Simulation summary

According to DFT-r2SCAN, monoclinic P3 Sr1 in #12 has a reflectance at 589 nm of 33.18 %, a real refractive index (589 nm) of 3.634, an Im(ñ) at 589 nm of 0.527, a real refractive index (193 nm) of 2.065 and an Im(ñ) at 193 nm of 2.299.
At the r²SCAN+D3(BJ) level, rhombohedral C1 O1 S1 in #160 shows a theoretical lowest direct bandgap of 5.251 eV.
According to DFT (LDA), tetragonal In1 Ni2 U2 in #127 has a net magnetization of 0.40 μB/atom.
According to MVS, trigonal O8 Si1 Sr1 V2 in #164 (remark: doubtful: the cell's symmetry or starting geometry may have kept it from a lower structure) has a theoretical lowest direct bandgap of 3.359 eV.
At the rev-vdW-DF2 level, Mg2SOCl2 in C2 (remark: doubtful) shows a harmonic average of the effective mass of holes over crystal directions of 1.318 mₑ.
According to SevenNet-l3i5 (machine-learned potential), MnRhPd6 in P4/mmm has a shear modulus (VRH average) of 59.51 GPa, a VRH-averaged elastic modulus E of 158.7 GPa, an elastic stiffness constant C11 of 258.5 GPa, an elastic stiffness constant C12 of 90.24 GPa, an elastic stiffness constant C13 of 136.7 GPa and an elastic stiffness constant C33 of 189.5 GPa.
According to HSE06+BSE, BeTe in P-3m1 has a n(589 nm) with excitonic effects of 2.859. In the lab, BeTe (F-43m) shows a refractive index of 2.65 (at 589 nm).
According to DFT-r2SCAN, Mn6GaGe in P4/mmm (+1% biaxial strain in the (100) plane) has a net magnetization of 0.46 μB/atom.
At the DFT-PBEsol level, cubic perovskite CdTiO3 shows an average DOS within approximately ±0.2 eV of the Fermi level of 0.111 states/eV per atom and a ΔE (vs. Pna21 phase) of 173.5 meV/atom.
According to PET-OMAD-S+D3(BJ) (machine-learned potential), orthorhombic Mg2 S1 Se1 Te3 Zn3 in #20 has a V/N of 25.8 Å³/atom.
At the DFT-PBEsol level, tetragonal Ti5 W1 Zn2 in #139 shows a formation enthalpy of -0.11 eV/atom.
At the DFT-r2SCAN level, tetragonal Pb2 Se4 Sn1 Zn1 in #123 (in the Pb2SnZnS4 lattice) shows a reflectance at 589 nm of 55.51 %, a real refractive index (589 nm) of 4.846, an Im(ñ) at 589 nm of 3.065, a real refractive index (193 nm) of 1.162 and an Im(ñ) at 193 nm of 1.796.
At the HSE06+D3 level, trigonal S in #154 (under an applied pressure of 1 GPa) shows a unit-cell parameter a of 7.601 Å, a c of 4.307 Å, a density of 2.223 g/cc, a mean nearest-neighbour distance of 2.038 Å, a shortest bond length from S to its first coordination sphere of 2.036 Å and a first-shell S bond distance (max.) of 2.043 Å. Experiment gives S (S8 molecular solid, Fddd) at ambient pressure a density of 2.07 g/cm³ (298 K).
According to DFT-r2SCAN, trigonal Bi2 Cs1 K1 Zn2 in #164 (remark: without LO-TO splitting) has an ω_max(Γ) of 158 1/cm.
According to DFT-r2SCAN, cubic Hg1 S1 in #221 has a theoretical band gap of 0.00 eV. Experiment gives Hg1 S1 (P3221) a band gap of 2.27 eV (roughly, an optical gap, at an unstated temperature).
At the PET-OMAD-S (machine-learned potential) level, Sc4AsTeSeS in P2/m shows an incompressibility of 86 GPa.
At the DFT-r2SCAN level, Sb2Ga3P4As in R3m shows an average DOS within approximately ±0.2 eV of the Fermi level of 0.309 states/eV per atom.
At the DFT-HSE06 level, Ba6MgHg in I4/mmm shows an average DOS within approximately ±0.2 eV of the Fermi level of 1.090 states/eV per atom, a shear modulus (VRH average) of 7.68 GPa, a VRH-averaged elastic modulus E of 18.73 GPa, an elastic stiffness constant C11 of 21.17 GPa, an elastic stiffness constant C12 of 7.20 GPa and an elastic stiffness constant C13 of 6.94 GPa.
According to DFT-r2SCAN, TiCoGe in P-62m (-0.8% uniaxial strain along [0001]) has a net magnetization of 0.16 μB/atom.
At the EAM (force field) level, tetragonal Co1 Fe1 Pd6 in #123 (-0.75% isotropic strain within the (001) plane) shows a V/N of 13.9 Å³/atom.
According to DFT-r2SCAN, trigonal Co8 Nb2 Ta1 W1 in #156 has a formation enthalpy of 0.04 eV/atom.
At the N12 level, trigonal Co3 Hf2 Si4 in #164 shows a V/N of 14.6 Å³/atom.
According to PET-OMAD-S (machine-learned potential), Ti2IrRh5 in I4/mmm has a formation enthalpy of -0.66 eV/atom.
According to SevenNet-l3i5 (machine-learned potential), tetragonal O6 Ru1 Sn1 Sr2 in #123 (remark: without LO-TO splitting) has an ω_max(Γ) of 722 1/cm.
At the PBEsol+DMFT level, Heusler Co2FeSi shows a max. long-lived d moment (PM state) of 2.479 Bohr magnetons and a largest instantaneous d-electron local moment of 2.693 Bohr magnetons.
According to DFT-PBEsol, monoclinic As1 In3 Sb2 in #8 has a shortest bond length from In to its first coordination sphere of 2.810 Å and a first-shell In bond distance (max.) of 3.778 Å.
At the DFT-PBEsol level, rhombohedral Cd1 F6 Zr1 in #148 shows a unit-cell parameter a of 5.935 Å, a c of 14.62 Å, a density of 3.547 g/cc and a mean nearest-neighbour distance of 2.028 Å.
At the AM05 level, TiIrCu4 in F-43m shows a formation enthalpy of -0.18 eV/atom.
According to DFT-r2SCAN, trigonal Mo1 P2 V1 in #156 has a V/N of 13.9 Å³/atom.
At the vdW-DF level, monoclinic S3 Se1 V1 Zr1 in #6 shows a net magnetization of 0.17 μB/atom.
At the mTASK level, La2Sc3GaN6 in Pm (on the lattice of Y2Sc3GaN6) shows a theoretical lowest direct bandgap of 0.756 eV.
At the r²SCAN+rVV10 level, orthorhombic Pb1 Se1 in #63 (in the PbS lattice) (remark: doubtful) shows a harmonic average of the effective mass of holes over crystal directions of 0.146 mₑ. As measured, unstrained Pb1 Se1 (halite, Fm-3m) has a hole mass of 0.34 m_e.